{"compound": "CoIr", "space_group": "P63/mmc", "method": "SevenNet-0 (machine-learned potential)", "remark": "not the ground state", "enthalpy of formation [eV atom⁻¹]": 0.07}
{"compound": "Cs2PbSnF6", "space_group": "#123", "method": "r2SCAN", "enthalpy of formation [eV atom⁻¹]": -2.66}
{"compound": "FeCoPdNi", "space_group": "#25", "method": "PBEsol", "magnetic moment [Bohr magnetons per atom]": 1.36, "measured": "Fe0.25Co0.25Ni0.25Pd0.25 (alloy, Fm-3m): saturation moment per atom 1.458 μB (50 K, isothermal magnetization curve)"}
{"compound": "platinum(II) sulfide", "space_group": "#131", "system": "+1.5% (100) biaxial strain", "method": "GFN1-xTB (tight binding)", "remark": "without LO-TO splitting", "highest-frequency Γ mode without LO–TO splitting [1/cm]": 363}
{"compound": "HfMoSeTe3", "space_group": "P3m1", "method": "rev-vdW-DF2", "electronic DOS in a window of about ±0.2 eV centered on the Fermi energy [states/eV per atom]": 0.306}
{"compound": "CsBaClBr2", "space_group": "P4/mmm", "method": "MACE-MPA-0+D3(BJ) (machine-learned potential)", "B_0 [GPa]": 16}
{"compound": "InVO4", "space_group": "I41/amd", "method": "PBEsol", "calculated band gap E_g [eV]": 2.53}
{"compound": "Sr2ZrTiO6", "space_group": "I4/m", "system": "-2.25% uniaxial strain along [110], other dimensions held", "method": "rev-vdW-DF2", "remark": "doubtful", "electron effective mass [m_e]": 0.77}
{"compound": "Cd3ZnS2Se2", "space_group": "#156", "method": "PBE", "enthalpy of formation [eV atom⁻¹]": -0.65}
{"compound": "GaAlO3", "space_group": "#155", "system": "-1.2% (10-10) biaxial strain", "method": "MACE-MPA-0 (machine-learned potential)", "volume [Å³ per atom]": 9.2}
{"compound": "GeIn2Te4", "space_group": "#160", "method": "r2SCAN+rVV10", "enthalpy of formation [eV atom⁻¹]": -0.28}
{"compound": "Cs6OBr4", "space_group": "#167", "system": "-2.25% biaxial strain in (10-10), no Poisson relaxation", "method": "PBEsol", "electron effective mass [m_e]": 0.35}